Calculated properties

Task: estimate the HISS result for the (100) surface plane of TaZn8 (I4/mmm, #139) (film thickness 8.2 Å).
Answer: theoretical band gap 0.00 eV

Q: What does PBEsol give for a (010) thin film of IrNiO4 (~12 Å thick ({110} of the parent tetragonal lattice))?
A: The theoretical band gap is 0.00 eV.

Q: What does LDA give for a two-dimensional crystal of H2Cd2O3 (P-3m1, #164) (2L)?
A: The theoretical band gap is 0.77 eV.

Task: estimate the HSE03 result for the (100) surface plane of SrZnO2 (Pnma, #62) (film thickness 11.6 Å) (remark: doubtful: the cells may differ in a second way, such as a distortion that only some of them made, so their differences needn't come from the stated change).
Answer: theoretical band gap 2.29 eV
Measurements on SrZnO2 (Pnma) find a band gap of 3.95 eV (nanostructure, optical absorption edge).

Q: What does TASK give for the (110) surface plane of CdPo (F-43m, #216) (film thickness 14.2 Å)?
A: The theoretical band gap is 1.30 eV.

Q: What does HISS give for the (001) surface plane of Cu2Al (I41/amd, #141) (film thickness 5.6 Å)?
A: The theoretical band gap is 0.00 eV.

Task: estimate the evGW0@r2SCAN result for AlSb (F-43m).
Answer: theoretical band gap 1.86 eV
Experiment gives AlSb (F-43m) a band gap of 1.65 eV (300 K).

Task: estimate the HSE06 result for the (110) surface plane of ScHfP2 (I41/amd, #141) (film thickness 3.7 Å).
Answer: theoretical band gap 0.00 eV

Q: What does N12 give for a (100) thin film of Ag3Sn (~9 Å thick ({11-20} of the parent hexagonal lattice), outermost Ag replaced by Pd)?
A: The theoretical band gap is 0.00 eV.

Task: estimate the vdW-DF3-opt2 result for ZrTiZnGa (F222, #22).
Answer: theoretical band gap 0.00 eV

Task: estimate the HSE06 result for the (100) surface plane of CoNi2Zn (I4/mmm, #139) (film thickness 3.5 Å).
Answer: theoretical band gap 0.00 eV

Task: estimate the v2-sregTM result for the (001) surface plane of MgHf2S4 (C2/m, #12) (film thickness 11.0 Å).
Answer: theoretical band gap 0.00 eV

Task: estimate the MS1 result for the (010) surface plane of ordered Zr0.5Ti1.5N (Amm2, #38) (film thickness 3.5 Å).
Answer: theoretical band gap 0.00 eV

Task: estimate the HSE06 result for the (0001) surface plane of VMo4 (R-3m, #166) (film thickness 17.9 Å).
Answer: theoretical band gap 0.00 eV

Q: What does optB86b-vdW give for the (100) surface plane of Pd4Si (P4/nbm, #125) (film thickness 11.0 Å)?
A: The theoretical band gap is 0.00 eV.

Task: estimate the HSE06 result for Si2Te (Cmcm, #63).
Answer: theoretical band gap 0.00 eV